Computed values

Formula & Space group & System & Method & Remark & Result & lab value \\
\hline
Cd$_6$SSe$_4$Te & #156 & - & DFT (PBEsol) & - & bulk modulus 51 GPa & - \\
In$_2$Mg & #140 & - & SevenNet-l3i5 (machine-learned potential) & - & shear modulus (Hill average) 7.20 GPa; Young's modulus (Hill average) 20.10 GPa; elastic constant C11 39.98 GPa; elastic constant C12 33.78 GPa; elastic constant C13 24.84 GPa; elastic constant C33 43.78 GPa & - \\
Ti$_3$RuCN & #44 & - & MACE-MPA-0 (machine-learned potential) & - & energy of formation -0.76 eV per atom & - \\
MgCd$_4$O$_5$ & #82 & - & DFT (PBEsol) & without LO-TO splitting & top optical phonon 506 cm⁻¹ & - \\
Al$_4$AsS$_3$ & #139 & - & DFT (PBEsol) & - & elastic Debye temperature 428.7 K & - \\
Pd$_2$B & #58 & - & DFT (r2SCAN) & - & lattice constant a 4.711 Å; lattice constant b 5.136 Å; lattice constant c 3.146 Å; density 9.758 g/cm³; mean distance to the nearest neighbour 2.110 Å & a = 4.692, b = 5.127, c = 3.11 Å (diffraction, on the paper's own axes), density 9.93 g/cm³ (anti-CaCl2 type, calculated from lattice constants, X-ray) \\
HfPdIn & P63/mmc & - & DFT (r2SCAN) & - & energy of formation -0.55 eV per atom & - \\
RbLaSe$_2$ & #164 & - & DFT (PBEsol) & - & energy of formation -1.74 eV per atom & - \\
Cu$_3$Sn$_4$ & #12 & +1.12% shear, axes [100] and [010] & DFT-LDA & - & density of states within about 0.2 eV of the Fermi level 0.334 states/eV per atom; energy relative to the unstrained cell 0.289 meV/atom; shear stress 0.432 GPa & - \\
Y2Ni2Sn & Immm & - & DFT (r2SCAN) & - & resistivity at 300 K 38.8 μΩ cm & - \\
LaBiO$_4$ & #15 & - & TM & doubtful & hole mass (harmonic mean over directions) 2.259 m_e & - \\
PbLaLiSeTe$_2$ & #63 & - & DFT (r2SCAN) & - & energy of formation -1.27 eV per atom & - \\